DFT results

Calculations on Sn3ZnO4 [R3m] (at 1 GPa) with rev-vdW-DF2 yield a hole effective mass mh* harmonically averaged over directions of 1.383 m_0. Calculations on Na2Nb4O11 [C2/m, monoclinic] with SevenNet-0+D3(BJ) (machine-learned potential) yield a compression modulus of 55 GPa. With DFT (PBE), we obtain for TaTiCo6Al4 [Pmm2, orthorhombic] an E_f of -0.5 eV atom⁻¹. Calculations on In2SeS [P-6m2] (+2% biaxial strain in the (0001) plane, other dimensions held) with r²SCAN+rVV10 yield a hole effective mass mh* harmonically averaged over directions of 0.232 m_0, a strain energy of 6.729 meV/atom and an average in-plane stress (σxx + σyy)/2 (tensile > 0) of 1.904 GPa. Calculations on RbLaIrO4 [I4mm, tetragonal] with DFT-LDA yield an average DOS within approximately ±0.2 eV of the Fermi level of 0.591 states/eV per atom. Calculations on CoPd [Pm-3m, cubic] with DFT (PBEsol) yield a magnetization M of 1.1 μ_B/atom. In experiments on CoPd (phase not stated), the saturation moment per atom is 1.16 μB. With DFT (PBEsol), we obtain for LiYAgP2 [Pmmm, orthorhombic] (+2% uniaxial strain along [010]) an average DOS within approximately ±0.2 eV of the Fermi level of 0.362 states/eV per atom, a strain energy of 2.536 meV/atom and a uniaxial stress (+ tensile, − compressive) of 2.665 GPa. Calculations on tausonite (SrTiO3) (+2% uniaxial strain along [110], other dimensions held) with rSCAN yield a strain energy of 4.557 meV/atom and a uniaxial stress (+ tensile, − compressive) of 6.756 GPa. Calculations on Hf5SiN8 [I-4] with DFT (PBE) yield a hole effective mass mh* harmonically averaged over directions of 1.250 m_0. Calculations on ordered Cd0.5Zn0.5Se [R3m, rhombohedral] with WC yield a ΔE relative to P3m1 of -2.78 meV/atom. With WC, we obtain for an atomically thin sheet of MoO3 (+1% biaxial strain in its plane) a strain energy of 1.914 meV/atom and an average in-plane stress (tensile positive) of 1.732 N/m. Calculations on Ca2FeSbO6 [P2_1/m, monoclinic] (+4.5% biaxial strain in the (100) plane, other dimensions held) with DFT (PBE) (remark: not the ground state) yield a ⟨dNN⟩ of 2.123 angstrom, a shortest Sb–neighbor distance in the first coordination shell of 2.013 angstrom and a first-shell Sb bond distance (max.) of 2.117 angstrom. Calculations on CsAlO2 [Fd-3m, cubic] with DFT (PBEsol) yield a lowest Γ-point phonon frequency excluding acoustic modes (imaginary reported as negative) of -47.27 cm⁻¹, a mean electronic dielectric constant ε∞ of 3.310, a n_avg (long-wavelength limit, mean over directions) of 1.819 and a birefringence Δn (ne − no) of 0.000. Calculations on Mo3Nb3Al2C4 [P-3m1, trigonal] (-0.5% uniaxial strain along [11-20]) with LAK yield a mean atomic volume of 13 Å3/atom. Calculations on TiMoS4 [Pm, monoclinic] with r2SCAN meta-GGA yield a computed band gap of 0.0 eV. With r2SCAN meta-GGA, we obtain for MnFeSiO4 [P2_12_12_1, orthorhombic] a magnetization M of 0.0 μ_B/atom. Calculations on CoPt2NiSi4 [Pm, monoclinic] with SevenNet-l3i5 (machine-learned potential) yield an E_f of -0.6 eV atom⁻¹. With r2SCAN meta-GGA, we obtain for Nb2CAl MAX phase [P63/mmc] a theoretical density of 6.418 g/cm3, a ⟨dNN⟩ of 2.355 angstrom, a cell parameter a of 3.103 angstrom, a length of lattice vector c of 13.95 angstrom and a mean distance between the aluminum site and the 12 closest atoms of 2.985 angstrom. As measured, it has a density of 6.44 g/cm³ (ceramic) and a = 3.106 Å (powder, X-ray diffraction). With EAM (force field), we obtain for Fe5Ni3Pt2 [R-3m, rhombohedral] a compression modulus of 191 GPa. Calculations on a sheet of NbWS4 (+3% biaxial strain in its plane) with DFT (PBE) yield an E_vac − EF of 6.0 eV. Calculations on SiO2 [Cc] with HSE06@PBE yield a computed band gap of 7.4 eV. In the lab, SiO2 (phase not stated) shows a band gap of 9.0 eV (indirect). Calculations on Zn6WTeN8 [Pm, monoclinic] (+2.4% uniaxial strain along [001], other dimensions held) with HSE06@PBE yield a computed band gap of 2.4 eV. Calculations on L12 Pt3Fe [Pm-3m, cubic] with DFT (PBEsol) (remark: not the ground state) yield a magnetization M of 1.1 μ_B/atom. In the lab, Pt3Fe (disordered fcc, Fm-3m) shows a saturation moment per atom of 1 μB (disordered by cold working, low temperature). With SevenNet-0 (machine-learned potential), we obtain for BiGaO3 [I4/mcm, tetragonal] a mean atomic volume of 12 Å3/atom. With DFT-LDA, we obtain for InBSb2 [R3m] an average DOS within approximately ±0.2 eV of the Fermi level of 0.196 states/eV per atom and an average vF of 4.734 10⁵ m/s. With DFT (PBEsol), we obtain for YNi2Si2 [I4/mmm] (-1% uniaxial strain along [001]) an average DOS within approximately ±0.2 eV of the Fermi level of 0.594 states/eV per atom, a strain energy of 0.618 meV/atom and a uniaxial stress (+ tensile, − compressive) of -1.685 GPa. With DFT (PBEsol), we obtain for Ni2GeSi [Pmn21] (-1% biaxial strain in the (010) plane) a cell parameter a of 3.323 angstrom, a cell length b of 5.311 angstrom, a length of lattice vector c of 5.592 angstrom, a theoretical density of 7.338 g/cm3, a ⟨dNN⟩ of 2.294 angstrom and a shortest Ni–neighbor distance in the first coordination shell of 2.252 angstrom. With r2SCAN meta-GGA, we obtain for K2Sr8Si3S5 [Fmm2, orthorhombic] a mean atomic volume of 30 Å3/atom. Calculations on Rb2WBr6 [Fm-3m, cubic] with PET-OMat-S (machine-learned potential) yield a compression modulus of 9 GPa. Calculations on VNbO4 [Cmmm, orthorhombic] (+3% biaxial strain in the (001) plane, other dimensions held) with r2SCAN meta-GGA yield a ⟨dNN⟩ of 2.014 angstrom, a shortest V–neighbor distance in the first coordination shell of 2.027 angstrom and a first-shell V bond distance (max.) of 2.124 angstrom. With DFT (PBE), we obtain for ordered In0.5Ga0.5N [P3m1, trigonal] (at 8 GPa) (remark: without LO-TO splitting) an ω_max(Γ) of 668 cm⁻¹. With DFT (PBEsol), we obtain for Fe4RhCo3 [P4/mmm, tetragonal] (at 3 GPa) a volume change of -1.323 %.